Compound	Symmetry	System	expt.	Functional	Remark	Result
Fe$_2$B	I4/mcm	-	ordered moment 1.9 μB (tetragonal CuAl2-type, for Fe)	SOGGA	-	density of states within about 0.4 eV of the Fermi level 0.865 states/eV per atom; spin polarisation near the Fermi level -6.45 %; largest spin moment on one atom 1.695 μB
Ga$_2$AlN$_2$P	P6$_3$mc	neutral aluminum vacancy, simulation box of 36 atoms	-	LDA	-	density of states within about 0.4 eV of the Fermi level 0.194 states/eV per atom
Hf$_2$CSn	R$\bar{3}$m	neutral carbon vacancy, simulation box of 28 atoms	-	MS-PBEl	doubtful: the average over energy may be far from the value at the Fermi level itself, and can even change the other way	density of states within about 0.4 eV of the Fermi level 0.454 states/eV per atom
Au$_2$GeSb	R$\bar{3}$m	neutral antimony vacancy, simulation box of 28 atoms	-	PBEsol	doubtful: the cell's symmetry or starting geometry may have kept it from a lower structure	density of states within about 0.4 eV of the Fermi level 0.495 states/eV per atom
YScPt$_4$Al$_2$	P$\bar{6}$m2	-	-	PBEsol	-	density of states within about 0.4 eV of the Fermi level 0.497 states/eV per atom
K3TiNb2O9	P-3m1	neutral Nb vacancy, 30-atom cell	-	PBEsol	-	density of states within about 0.4 eV of the Fermi level 0.386 states/eV per atom
Sn$_3$CuAg$_2$	R$\bar{3}$c	-	-	AM05	-	density of states within about 0.4 eV of the Fermi level 0.377 states/eV per atom
Pt$_4$PdNi$_3$Ge$_8$	Cm	copper on the nickel site (site 3 of 3), 1 in every 6 substituted	-	PBEsol	-	density of states within about 0.4 eV of the Fermi level 0.308 states/eV per atom
Sc8Hf2Zr	P-1	Nb substituting for Sc (next to 2 Hf, 9 Sc and 1 Zr), 1 in 24	-	SOGGA11	-	density of states within about 0.4 eV of the Fermi level 1.548 states/eV per atom
Zr3Rh2AuAl3	P-62m	neutral N interstitial, 27-atom cell	-	PBEsol	doubtful: the average over energy may be far from the value at the Fermi level itself, and can even change the other way	density of states within about 0.4 eV of the Fermi level 0.426 states/eV per atom
FeCo2Ga	Fm-3m	W substituting for Ga, 1 in 8	-	r2SCAN	-	density of states within about 0.4 eV of the Fermi level 0.275 states/eV per atom; spin polarisation near the Fermi level 26.43 %; net spin moment of the cell 43 μB; largest spin moment on one atom 3.033 μB
Mo$_3$Co$_3$Al$_2$	R32	copper on the aluminum site, 1 in every 8 substituted	-	r2SCAN	-	density of states within about 0.4 eV of the Fermi level 0.854 states/eV per atom